Calculated properties

With AM05, we obtain for zinc blende copper(I) chloride (F-43m) an aggregate shear modulus of 12.6 GPa, a polycrystalline Young's modulus E of 35.1 GPa, an isotropic Poisson's ratio of 0.397, a C11 of 66.8 GPa, a C12 of 52.1 GPa and a C13 of 52.1 GPa. As measured, it has a shear modulus of 8.9 GPa, a Young's modulus of 24.8 GPa, a Poisson's ratio of 0.396 (zincblende, Hill average from single-crystal stiffnesses, ultrasonic pulse), a C11 of 45.4 GPa (single crystal, 300 K) and a C12 of 36.3 GPa (cubic, single crystal, 298 K).
Calculations on CsSbSe2 (P2_1/c) with BEEF-vdW yield a unit-cell parameter a of 8.195 Å, a cell length b of 10.416 Å, a unit-cell parameter c of 7.601 Å and a lattice angle β of 101.86 °.